DFT-PBEsol predicts that barium lead tin sulfide (BaPbSn2S4) (C2/m) (ε_biax = +0.5% in the (010) plane) has a volume of 27 Å³/atom.

DFT-PBEsol predicts that V2Nb2GeSi (P4mm) has a volume of 15 Å³/atom.

DFT-PBEsol predicts that scandium gallium nitride (ScGaN2) (P-4m2) has a volume of 13 Å³/atom.

rigid-ion Morse (force field) gives Ba3ZrTi2O9 (Pmm2) (remark: doubtful) a volume of 14 Å³/atom.

SevenNet-l3i5 (machine-learned potential) gives PdCo2 intermetallic (P6_3/mmc) a volume of 13 Å³/atom.

PET-OMat-S (machine-learned potential) gives TaSbO5 (Pm) (under 12 GPa) a volume of 13 Å³/atom.

DFT-PBE gives LiPd intermetallic (P-6m2) (ε_biax = -1.5% in the (10-10) plane) a volume of 14 Å³/atom. As measured, unstrained LiPd (P-6m2) has a volume of 13.76 Å³/atom (diffraction).

DFT-r2SCAN predicts that titanium niobium nitride (TiNbN2) (P4/mmm) has a volume of 10 Å³/atom.